Calculated properties

At the r2SCAN level, orthorhombic IrRuO4 [Cmmm, No. 65] (-0.8% biaxial strain in the (010) plane) shows a strain perpendicular to the (010) plane of 0.406 %. According to PBE, Hf2Zr2C3N [R-3m] (-2.4% biaxial strain in the (0001) plane) has an atomic volume of 12 A^3/atom. According to PBEsol, 4H-GeC [P6_3mc, No. 186] has a directional harmonic mean hole mass ⟨1/m_h*⟩⁻¹ of 0.458 m0. At the PBEsol level, wurtzite HgSe (remark: doubtful) shows a Hill-averaged shear modulus G_H of 12.93 GPa, a VRH-averaged elastic modulus E of 35.77 GPa, an elastic stiffness c11 of 69.22 GPa, an elastic stiffness c12 of 46.81 GPa, an elastic stiffness c13 of 36.52 GPa and an elastic stiffness c33 of 81.23 GPa. Measurements on HgSe (F-43m) find a shear modulus of 14.8 GPa (isotropic average of measured elastic constants).